crystal  space group  case  method  remark  result  measured
CdZn5O6  P31m  -  DFT-HSE06  -  computed smallest direct gap 2.123 eV  -
Mg6In2O  P4/mmm  -  r2SCAN+rVV10  doubtful: the average over energy may be far from the value at the Fermi level itself, and can even change the other way  density of states within about 0.2 eV of the Fermi level 0.294 states/eV per atom  -
zinc-blende gallium nitride  -  -  DFT-PBEsol  without LO-TO splitting  highest zone-center phonon frequency 534 cm⁻¹  highest zone-centre phonon 552 cm⁻¹
hexagonal Y-Hf-Al compound YHfAl6  P-6m2  -  DFT-PBEsol  -  bulk modulus 93 GPa  -
Ti2ReB2  P4/mbm  -  BEEF-vdW  -  volume 11.2 Å³ per atom  volume 11.09 Å³/atom (diffraction)
Li2BeSnSe4  I-4  -  PBEsol+D3  -  computed band gap 1.82 eV  -
K2ZnPbO4  P2/m  -  DFT-HSE06  -  computed smallest direct gap 2.803 eV  -
monoclinic Na2LaScSeS3  Pm  -  DFT-r2SCAN  -  density 3.559 g/cm³; mean distance to the nearest neighbour 2.752 Å; lattice constant a 7.021 Å; lattice constant b 4.036 Å; lattice constant c 7.091 Å; β of the conventional cell 109.9 °  -
triclinic Ti-Mo compound TiMo5  P-1  -  HSE12s  -  density of states within about 0.4 eV of the Fermi level 0.466 states/eV per atom  -
orthorhombic Y-Sc-Pd-Ag compound YScPdAg  Amm2  -  DFT-PBEsol  -  density of states within about 0.2 eV of the Fermi level 0.679 states/eV per atom; mean Fermi velocity 3.720 10⁵ m/s; shear modulus (Hill average) 25.17 GPa; Young's modulus (Hill average) 68.84 GPa; Drude plasma energy (mean over directions) 3.622 eV; resistivity times mean free path, ρλ (mean over directions) 16.24 10⁻¹⁶ Ω m²  -
cubic AgBC4P4  P-43m  -  MS0  -  mean electron effective mass 1.98 electron masses  -
In4GaAs4Sb  I-4m2  -  DFT-PBEsol  -  elastic constant C44 33.89 GPa; Poisson's ratio (Hill average) 0.293; Vickers hardness (empirical estimate) 3.945 GPa; longitudinal speed of sound in a polycrystal 3.993 km/s; transverse speed of sound in a polycrystal 2.162 km/s; elastic Debye temperature 235.9 K  -
Na3Ag3Sb2  R-3m  -1% uniaxial strain along [0001]  DFT-r2SCAN  -  energy relative to the unstrained cell 0.332 meV/atom; uniaxial stress, positive in tension -0.414 GPa  -
rhombohedral Ti-Pt-Al compound Ti2PtAl3  R-3m  -  DFT-PBEsol  -  bulk modulus 148 GPa  -
Sr2AuAg  P4/mmm  -  MS2  -  density of states within about 0.2 eV of the Fermi level 0.718 states/eV per atom; mean Fermi velocity 5.300 10⁵ m/s  -
monoclinic silver lead bromide (Ag2PbBr4)  C2/m  biaxially strained by +1.5% in the (010) plane  MACE-MPA-0 (machine-learned potential)  without LO-TO splitting  highest zone-center phonon frequency 151 cm⁻¹  -
monoclinic Ta-Cr-Mn-Re compound Ta2CrMn2Re  C2/m  -  DFT-r2SCAN  doubtful  mean distance from the Re site to its 12 nearest neighbours 2.700 Å  -
monoclinic GdYO2F2  C2/m  -  DFT-PBEsol  -  formation energy -3.90 eV per atom  -
Co2Zn2Ge  P-3m1  -  DFT-PBEsol  -  bulk modulus 151 GPa  -
cubic Ta-Au-Cu-Zn compound TaAuCuZn  F-43m  -  r2SCAN+SOC  -  computed band gap 0.00 eV  -
trigonal indium gallium nitride (In2GaN3)  P-3m1  -  PET-OMat-S+D3(BJ) (machine-learned potential)  -  volume 11.7 Å³ per atom  -
Zr8SnGe3  I4mm  -  DFT-PBEsol  -  bulk modulus 120 GPa  -
wurtzite BP  P63mc  +1.5% biaxial strain in the (11-20) plane  DFT-HSE06  -  computed smallest direct gap 3.440 eV; energy relative to the unstrained cell 7.515 meV/atom; mean in-plane stress, positive in tension 6.748 GPa  BP (F-43m): smallest direct gap 4.25 eV (film, photo- and electroreflectance)
cubic beryllium telluride (BeTe)  F-43m  -  DFT-PBEsol  without LO-TO splitting  highest zone-center phonon frequency 470 cm⁻¹  BeTe (F-43m): highest zone-centre phonon 461 cm⁻¹ (film, Raman scattering)
monoclinic lithium magnesium titanium selenide (Li2MgTiSe4)  P2/m  in the Li2MgZrSe4 lattice  DFT-HSE06  -  computed band gap 0.94 eV  -
trigonal titanium oxide (Ti6O)  P-31m  biaxially strained by +2% in the (11-20) plane  DFT-r2SCAN  -  density of states within about 0.2 eV of the Fermi level 0.767 states/eV per atom; energy relative to the unstrained cell 9.182 meV/atom; mean in-plane stress, positive in tension 4.524 GPa  -
BaCaLaNbO6  Cm  -  DFT-r2SCAN  -  formation energy -3.26 eV per atom  -
Ca2NiPt3  R-3m  -  SCAN+rVV10  -  formation energy -0.96 eV per atom  -
tetragonal Mg-Ta-Co compound MgTaCo2  P4/mmm  biaxially strained by +0.8% in the (001) plane  DFT-PBEsol  -  lowest optical phonon at the zone centre (negative if imaginary) 142.8 cm⁻¹  -
orthorhombic AgGeNO  Pmc21  -  r2SCAN+D3(BJ)-ATM  -  mean electronic relative permittivity 5.061; long-wavelength refractive index (mean over directions) 2.250  -
tetragonal Mo-Ir compound MoIr  P4/mmm  -  PBEsol+SOC  -  lowest optical phonon at the zone centre (negative if imaginary) 143.4 cm⁻¹  -
tetragonal SrPd2GeP  I4mm  -  PET-OMAD-S (machine-learned potential)  -  lowest optical phonon at the zone centre (negative if imaginary) 80.53 cm⁻¹  -